Formula	Symmetry	Case	Method	Remark	Result	measured
double perovskite CrSr2SbO6	C2/m, no. 12	spiral order, spins rotating in 120° steps	LDA	-	largest local spin magnetic moment μ_spin 2.584 μ_B; energy relative to the ferromagnetically initialized state 30.51 meV per Cr atom	CrSr2SbO6 (P-1): ordered moment 2.368 μB (for Cr, 2 K, neutron powder diffraction)
CrAl	Fd-3m	+3% biaxial strain in the (110) plane, other dimensions held	rMS-RPBEl	-	largest local spin magnetic moment μ_spin 2.913 μ_B; E_strain 17.97 meV/atom; average in-plane stress (tensile positive) 6.466 GPa	-
MnCdSe2	Cm, no. 8	(001) plane strained biaxially by -1.6%	mBJ	-	largest local spin magnetic moment μ_spin 4.226 μ_B	-
Gd3SbO3	C2/m, no. 12	under 10 GPa pressure	r2SCAN	not the ground state	largest local spin magnetic moment μ_spin 6.904 μ_B	-
SiMnSe4	C2/m	+1% biaxial strain in the (100) plane, other dimensions held	HSE12s	-	largest local spin magnetic moment μ_spin 4.040 μ_B	-
C8H20AsLiO4	C2/c, no. 15	under 3 GPa pressure	rVV10	doubtful: the result may have an error that comes from the set-up or the analysis	largest local spin magnetic moment μ_spin 0.896 μ_B	-
double perovskite WNiSr2O6	I4/m, no. 87	-	HSEsol	-	largest local spin magnetic moment μ_spin 1.726 μ_B	ordered moment 1.9 μB (for Ni, give or take 0.2, at 1.5 K, by neutron diffraction, on a powder)
CrCoCsO4	Pmmn, no. 59	-	r2SCAN	-	largest local spin magnetic moment μ_spin 2.380 μ_B	-
IrY6O12	R-3, no. 148	under uniaxial strain of +4.5% in the [0001] direction	PBEsol	-	largest local spin magnetic moment μ_spin 1.553 μ_B; E_strain 13.99 meV/atom; stress along the uniaxial loading direction (positive for tension) 7.187 GPa	-
O	P4_2/mnm, no. 136	under 4 GPa pressure	sX-LDA	-	largest local spin magnetic moment μ_spin 0.891 μ_B	-
ZnCr	P4/nmm, no. 129	AFM ↑↓↑↓	HSEsol	-	largest local spin magnetic moment μ_spin 1.308 μ_B	-
TiKSe2	C2/c, no. 15	-	PBEsol	-	largest local spin magnetic moment μ_spin 0.812 μ_B	-